Relaxed structures from a DFT study of In on Si's site in Si (Fd-3m)

They can include metastable forms and reference structures, such as a clean host or a free molecule. Learned potentials proposed many of the starting structures, and made any amorphous part.

A periodic cell (InSi53, charge +3), relaxed in r2SCAN with forces of up to 0.16 eV/Å left:
54
Lattice="8.1665 -8.1665 0 8.1665 0 8.1665 0 -8.1665 8.1665" pbc="T T T"
Si 4.761 -3.402 2.075
Si 7.302 -5.966 2.216
Si 2.199 -0.857 2.215
Si 8.799 -10.237 3.408
Si 6.099 -7.537 3.406
Si 3.39 -4.778 3.386
Si 7.491 -8.846 4.779
Si 4.765 -6.112 4.762
Si 10.203 -6.13 4.776
Si 2.058 -3.411 4.769
Si 7.462 -3.394 4.768
Si 4.765 -0.7 4.764
Si 8.832 -12.916 6.109
Si 6.124 -10.209 6.118
Si 11.559 -10.197 6.12
Si 3.422 -7.491 6.106
Si 8.847 -7.486 6.116
Si 6.136 -4.774 6.119
Si 2.216 -5.956 7.391
Si 7.288 -0.869 7.386
Si 7.505 -11.544 7.482
Si 4.791 -8.827 7.48
Si 10.202 -8.839 7.479
Si 7.496 -6.129 7.478
Si 12.9 -6.137 7.487
Si 4.763 -3.404 7.465
Si 10.197 -3.43 7.488
In 8.865 -15.637 8.765
Si 6.1 -12.9 8.782
Si 3.433 -10.228 8.782
Si 8.852 -10.192 8.84
Si 6.142 -7.479 8.839
Si 11.553 -7.49 8.843
Si 8.843 -4.778 8.842
Si 11.61 -12.887 8.872
Si 14.243 -10.257 8.885
Si 10.219 -11.53 10.197
Si 12.892 -8.852 10.203
Si 7.501 -8.832 10.195
Si 4.802 -6.115 10.196
Si 10.199 -6.132 10.199
Si 7.482 -3.44 10.204
Si 6.143 -10.186 11.546
Si 11.593 -15.599 11.559
Si 8.903 -12.907 11.56
Si 14.291 -12.932 11.589
Si 11.568 -10.208 11.591
Si 8.848 -7.485 11.56
Si 12.932 -11.568 12.938
Si 10.206 -8.823 12.926
Si 7.505 -6.131 12.925
Si 14.281 -15.62 14.273
Si 11.571 -12.929 14.28
Si 8.887 -10.212 14.276

A periodic cell (InSi53, charge +2, atomic moments summing to 0.5 μB), relaxed in r2SCAN with forces of up to 0.18 eV/Å left:
54
Lattice="8.1665 -8.1665 0 8.1665 0 8.1665 0 -8.1665 8.1665" pbc="T T T"
Si 4.763 -3.402 2.062
Si 7.344 -5.999 2.209
Si 2.168 -0.819 2.209
Si 8.812 -10.237 3.414
Si 6.097 -7.522 3.414
Si 3.392 -4.775 3.384
Si 7.488 -8.847 4.78
Si 4.761 -6.117 4.762
Si 10.207 -6.126 4.779
Si 2.052 -3.41 4.766
Si 7.474 -3.393 4.767
Si 4.769 -0.69 4.765
Si 8.848 -12.915 6.101
Si 6.122 -10.21 6.123
Si 11.567 -10.205 6.116
Si 3.42 -7.48 6.099
Si 8.847 -7.486 6.121
Si 6.128 -4.766 6.115
Si 2.185 -5.986 7.398
Si 7.336 -0.824 7.401
Si 7.505 -11.555 7.481
Si 4.779 -8.827 7.48
Si 10.207 -8.845 7.478
Si 7.489 -6.124 7.478
Si 12.913 -6.14 7.484
Si 4.765 -3.402 7.478
Si 10.194 -3.417 7.485
In 8.861 -15.64 8.777
Si 6.116 -12.918 8.793
Si 3.416 -10.215 8.793
Si 8.853 -10.198 8.841
Si 6.136 -7.479 8.84
Si 11.558 -7.492 8.842
Si 8.841 -4.773 8.842
Si 11.604 -12.895 8.854
Si 14.256 -10.244 8.861
Si 10.217 -11.547 10.198
Si 12.908 -8.853 10.202
Si 7.497 -8.836 10.195
Si 4.786 -6.116 10.198
Si 10.2 -6.132 10.198
Si 7.481 -3.424 10.202
Si 6.139 -10.193 11.548
Si 11.595 -15.616 11.573
Si 8.885 -12.904 11.573
Si 14.292 -12.932 11.58
Si 11.567 -10.207 11.58
Si 8.848 -7.485 11.561
Si 12.931 -11.569 12.934
Si 10.206 -8.831 12.929
Si 7.499 -6.129 12.929
Si 14.279 -15.641 14.266
Si 11.572 -12.927 14.287
Si 8.863 -10.216 14.268

A periodic cell (InSi53, charge +2, net moment 1 μB), relaxed in HSE06:
54
Lattice="8.1665 -8.1665 0 8.1665 0 8.1665 0 -8.1665 8.1665" pbc="T T T"
Si 4.764 -3.401 2.069
Si 7.333 -5.992 2.222
Si 2.177 -0.83 2.222
Si 8.805 -10.239 3.418
Si 6.092 -7.527 3.418
Si 3.391 -4.776 3.384
Si 7.488 -8.846 4.785
Si 4.763 -6.112 4.761
Si 10.206 -6.127 4.784
Si 2.056 -3.408 4.763
Si 7.469 -3.395 4.766
Si 4.768 -0.695 4.764
Si 8.848 -12.912 6.099
Si 6.12 -10.212 6.125
Si 11.566 -10.205 6.119
Si 3.423 -7.48 6.098
Si 8.846 -7.486 6.128
Si 6.127 -4.766 6.119
Si 2.183 -5.989 7.397
Si 7.332 -0.828 7.403
Si 7.51 -11.551 7.478
Si 4.784 -8.822 7.477
Si 10.209 -8.847 7.477
Si 7.487 -6.123 7.477
Si 12.909 -6.142 7.482
Si 4.765 -3.402 7.477
Si 10.191 -3.423 7.482
In 8.865 -15.636 8.76
Si 6.116 -12.918 8.782
Si 3.416 -10.214 8.781
Si 8.854 -10.195 8.843
Si 6.138 -7.478 8.843
Si 11.556 -7.493 8.844
Si 8.84 -4.776 8.844
Si 11.604 -12.895 8.852
Si 14.251 -10.247 8.866
Si 10.22 -11.545 10.193
Si 12.905 -8.853 10.199
Si 7.498 -8.834 10.194
Si 4.788 -6.114 10.194
Si 10.2 -6.132 10.196
Si 7.479 -3.427 10.2
Si 6.141 -10.191 11.548
Si 11.597 -15.61 11.575
Si 8.892 -12.904 11.574
Si 14.292 -12.933 11.582
Si 11.566 -10.207 11.582
Si 8.848 -7.484 11.562
Si 12.932 -11.568 12.931
Si 10.206 -8.829 12.927
Si 7.501 -6.129 12.927
Si 14.278 -15.638 14.267
Si 11.574 -12.926 14.287
Si 8.866 -10.218 14.268

A periodic cell (InSi53, charge +3), relaxed in HSE06 with forces of up to 0.13 eV/Å left:
54
Lattice="8.1665 -8.1665 0 8.1665 0 8.1665 0 -8.1665 8.1665" pbc="T T T"
Si 4.763 -3.401 2.081
Si 7.283 -5.948 2.235
Si 2.22 -0.881 2.237
Si 8.789 -10.24 3.412
Si 6.093 -7.54 3.413
Si 3.389 -4.778 3.383
Si 7.49 -8.843 4.786
Si 4.763 -6.104 4.761
Si 10.203 -6.13 4.784
Si 2.066 -3.409 4.765
Si 7.453 -3.396 4.765
Si 4.765 -0.708 4.763
Si 8.831 -12.909 6.105
Si 6.122 -10.211 6.119
Si 11.559 -10.199 6.123
Si 3.426 -7.493 6.103
Si 8.847 -7.486 6.126
Si 6.133 -4.773 6.123
Si 2.221 -5.952 7.385
Si 7.279 -0.879 7.383
Si 7.508 -11.537 7.48
Si 4.797 -8.823 7.478
Si 10.205 -8.842 7.478
Si 7.492 -6.126 7.476
Si 12.893 -6.139 7.485
Si 4.762 -3.405 7.464
Si 10.195 -3.437 7.486
In 8.874 -15.634 8.741
Si 6.099 -12.899 8.768
Si 3.435 -10.23 8.768
Si 8.852 -10.188 8.842
Si 6.145 -7.478 8.841
Si 11.549 -7.492 8.845
Si 8.842 -4.783 8.844
Si 11.612 -12.886 8.874
Si 14.238 -10.262 8.89
Si 10.221 -11.526 10.191
Si 12.888 -8.852 10.201
Si 7.503 -8.829 10.193
Si 4.805 -6.114 10.192
Si 10.198 -6.134 10.197
Si 7.481 -3.446 10.2
Si 6.146 -10.183 11.544
Si 11.595 -15.591 11.564
Si 8.913 -12.906 11.562
Si 14.291 -12.933 11.591
Si 11.567 -10.208 11.593
Si 8.849 -7.483 11.562
Si 12.932 -11.568 12.933
Si 10.207 -8.823 12.922
Si 7.505 -6.13 12.923
Si 14.277 -15.616 14.273
Si 11.573 -12.926 14.28
Si 8.891 -10.216 14.276

A periodic cell (InSi53, charge +2, net moment 1 μB), relaxed in DD-RSH-CAM:
54
Lattice="8.1665 -8.1665 0 8.1665 0 8.1665 0 -8.1665 8.1665" pbc="T T T"
Si 4.764 -3.401 2.068
Si 7.33 -5.988 2.224
Si 2.181 -0.833 2.224
Si 8.805 -10.24 3.418
Si 6.092 -7.527 3.418
Si 3.391 -4.776 3.384
Si 7.488 -8.846 4.785
Si 4.762 -6.113 4.761
Si 10.206 -6.127 4.783
Si 2.055 -3.408 4.764
Si 7.47 -3.394 4.766
Si 4.768 -0.694 4.764
Si 8.847 -12.912 6.099
Si 6.12 -10.212 6.125
Si 11.566 -10.205 6.119
Si 3.424 -7.48 6.097
Si 8.847 -7.486 6.127
Si 6.127 -4.766 6.118
Si 2.186 -5.985 7.393
Si 7.329 -0.831 7.398
Si 7.51 -11.551 7.479
Si 4.783 -8.822 7.477
Si 10.209 -8.846 7.477
Si 7.487 -6.123 7.477
Si 12.909 -6.142 7.482
Si 4.765 -3.402 7.477
Si 10.192 -3.422 7.483
In 8.862 -15.638 8.767
Si 6.115 -12.917 8.783
Si 3.417 -10.215 8.783
Si 8.854 -10.196 8.843
Si 6.138 -7.478 8.842
Si 11.556 -7.493 8.844
Si 8.84 -4.775 8.843
Si 11.604 -12.895 8.853
Si 14.252 -10.247 8.865
Si 10.22 -11.545 10.194
Si 12.905 -8.853 10.2
Si 7.498 -8.834 10.194
Si 4.788 -6.114 10.194
Si 10.2 -6.132 10.195
Si 7.479 -3.427 10.2
Si 6.141 -10.191 11.548
Si 11.597 -15.61 11.575
Si 8.892 -12.903 11.575
Si 14.292 -12.933 11.582
Si 11.567 -10.207 11.583
Si 8.848 -7.484 11.562
Si 12.932 -11.568 12.932
Si 10.206 -8.83 12.926
Si 7.5 -6.129 12.927
Si 14.277 -15.638 14.265
Si 11.573 -12.926 14.287
Si 8.866 -10.219 14.267

A periodic cell (InSi53, charge +3), relaxed in DD-RSH-CAM with forces of up to 0.11 eV/Å left:
54
Lattice="8.1665 -8.1665 0 8.1665 0 8.1665 0 -8.1665 8.1665" pbc="T T T"
Si 4.763 -3.401 2.081
Si 7.283 -5.947 2.235
Si 2.22 -0.88 2.237
Si 8.79 -10.241 3.413
Si 6.093 -7.54 3.412
Si 3.389 -4.778 3.384
Si 7.491 -8.843 4.785
Si 4.763 -6.105 4.761
Si 10.203 -6.13 4.783
Si 2.064 -3.41 4.766
Si 7.454 -3.395 4.765
Si 4.765 -0.707 4.763
Si 8.83 -12.909 6.105
Si 6.122 -10.211 6.118
Si 11.559 -10.199 6.123
Si 3.426 -7.494 6.103
Si 8.847 -7.486 6.125
Si 6.133 -4.773 6.122
Si 2.223 -5.949 7.382
Si 7.277 -0.881 7.378
Si 7.508 -11.538 7.481
Si 4.796 -8.824 7.479
Si 10.204 -8.842 7.478
Si 7.493 -6.127 7.476
Si 12.893 -6.138 7.485
Si 4.762 -3.405 7.464
Si 10.196 -3.437 7.486
In 8.871 -15.636 8.749
Si 6.098 -12.898 8.77
Si 3.435 -10.231 8.77
Si 8.852 -10.188 8.842
Si 6.145 -7.479 8.841
Si 11.55 -7.491 8.845
Si 8.843 -4.782 8.844
Si 11.612 -12.886 8.874
Si 14.238 -10.262 8.89
Si 10.221 -11.526 10.192
Si 12.888 -8.852 10.201
Si 7.503 -8.829 10.193
Si 4.805 -6.114 10.192
Si 10.199 -6.133 10.197
Si 7.481 -3.445 10.201
Si 6.146 -10.183 11.544
Si 11.595 -15.592 11.564
Si 8.912 -12.905 11.563
Si 14.29 -12.933 11.591
Si 11.568 -10.208 11.593
Si 8.849 -7.483 11.561
Si 12.932 -11.568 12.935
Si 10.207 -8.823 12.922
Si 7.505 -6.13 12.923
Si 14.277 -15.616 14.272
Si 11.572 -12.927 14.28
Si 8.891 -10.216 14.275
